First-principles data

| Compound | Symmetry | Method | Volume per atom [Å^3/atom] | lab value |
|---|---|---|---|---|
| FLuS | R-3m | r²SCAN | 18.3 | volume = 18.72 Å³/atom (diffraction) |